TiTaSiGe (Cm), (010) surface, 5.3 Å film | DFT-PBEsol | work function Φ 4.2 eV
Li2PdGa (F-43m), (110) surface, 6.4 Å film | DFT-PBE | work function Φ 3.4 eV
YMnAl, film with its surfaces parallel to the (100) planes, about 10 Å thick (on the ordered crystal's own axes), with Ga for the outermost Al | DFT-PBE | work function Φ 3.7 eV
PtTe2 (platinum ditelluride) (P-3m1), (10-10) surface, 10.5 Å film | DFT-PBEsol | work function Φ 4.9 eV; vs measured: PtTe2 (1T, P-3m1): work function 4.65 eV (single crystal, (001) face, ultraviolet photoelectron spectroscopy)